Simulation summary

GGA-PBEsol predicts that B1 zinc oxide has a bulk modulus of 187 GPa. As measured, it has a bulk modulus of 202.5 GPa (powder, 300 K, high-pressure X-ray diffraction).
GGA-PBEsol gives TaMoC₂ in P3̄m1, No. 164 a resistivity at 300 K of 38 μΩ cm.
RPBE predicts that NbTa₃C₂ in P3m1, No. 156 (remark: doubtful: it includes the strain energy of another functional's geometry) has a formation energy of -0.6 eV per atom.
GGA-PBEsol predicts that cubic strontium fluoride has a lattice constant a of 5.751 Å, a density of 4.387 g/cm³, a mean distance to the nearest neighbour of 2.490 Å, a shortest distance from F to its first shell of neighbours of 2.490 Å and a longest distance from F to its first shell of neighbours of 2.490 Å. Experiment gives it a = 5.8 Å and a density of 4.24 g/cm³ (theoretical full density).
GGA-PBEsol predicts that Sn₂GeSi in P4̄m2, No. 115 ((001) plane strained biaxially by +1.2%) has a volume of 28 Å³ per atom.
PET-OMat-S (machine-learned potential) gives LiPN₂ in I4̄2d, No. 122 (at 5 gigapascals) a mean lattice thermal conductivity at 300 K of 46.27 W/(m K), a lattice thermal conductivity across the c axis at 300 K of 45.18 W/(m K), a lattice thermal conductivity along the c axis at 300 K of 48.46 W/(m K) and a mean lattice thermal conductivity at 300 K with a single isotope of each element of 48.54 W/(m K).
GGA-PBEsol gives iron diarsenide in Pnnm, No. 58 (at 5 gigapascals) (remark: without LO-TO splitting) a highest zone-center phonon frequency of 360 cm⁻¹.
LDA gives niobium diarsenide in C2/m, No. 12 a volume of 17 Å³ per atom. When it is measured, the volume is 18.01 Å³/atom (295 K, diffraction).
PBEsol on HSE06 bands with spin–orbit coupling predicts that w-BN in P63mc (+3% shear strain between [1-100] and [0001]) has an electron mobility at 300 K (mean over directions) of 2564 cm²/(V s) and a hole mobility at 300 K (mean over directions) of 682.4 cm²/(V s). As measured, BN (cubic, F-43m) has a hole mobility of 500 cm²/(V s) (5e+18 carriers per cm³, Hall mobility, p-type). As measured, unstrained BN (F-43m) has an electron mobility of 825 cm²/(V s) (295 K, Hall mobility, Hall effect).
rSCAN predicts that CdZnO₂ in P4/mmm, No. 123 (remark: doubtful) has a density of states within about 0.4 eV of the Fermi level of 0.019 states/eV per atom.
GGA-PBEsol predicts that zinc-blende ZnSe in F-43m has a volume of 22 Å³ per atom. In the lab, it shows a volume of 22.76 Å³/atom (diffraction).
Stillinger-Weber (force field) predicts that cadmium telluride (at 3 gigapascals) has a volume of 31 Å³ per atom. Experimentally, CdTe (F-43m) at ambient pressure has a volume of 34.01 Å³/atom (diffraction).